orthorhombic MgZnSiS4 (space group Imma, No. 74) by BEEF-vdW => average volume per atom 18.8 A^3/atom
hexagonal CaCdAsH (space group P6_3mc, No. 186) by PBEsol+D3(BJ)-ATM => average volume per atom 18.7 A^3/atom
monoclinic Pd5In (space group P2/m, No. 10) by HSE06 => near-Fermi-level density of states (DOS, window half-width ≈ 0.4 eV) 0.554 states/eV per atom
orthorhombic NiAl (nickel monoaluminide) (space group Amm2, No. 38) by r2SCAN => average volume per atom 13.6 A^3/atom; vs experimental value: NiAl (Pm-3m): volume = 11.96 Å³/atom (diffraction)
rutile iridium(IV) oxide by PBEsol => near-Fermi-level density of states (DOS, window half-width ≈ 0.2 eV) 0.475 states/eV per atom
In2Ga3As4Sb (space group R3m) by r2SCAN => calculated band-gap energy 0.00 eV
Sc3RuPt2 (space group P4/mmm) by HSE06 (remark: doubtful: it includes the strain energy of another functional's geometry) => E_form -1.24 eV per atom
monoclinic NbVS5 (space group P2_1/m, No. 11) by r2SCAN+D3(BJ) => volumetric mass density 3.320 g/cm^3, average nearest-neighbor distance ⟨dNN⟩ 2.207 Å, cell length a 7.680 Å, length of lattice vector b 4.586 Å, lattice constant c 8.639 Å, lattice parameter β (conventional cell) 90.71 °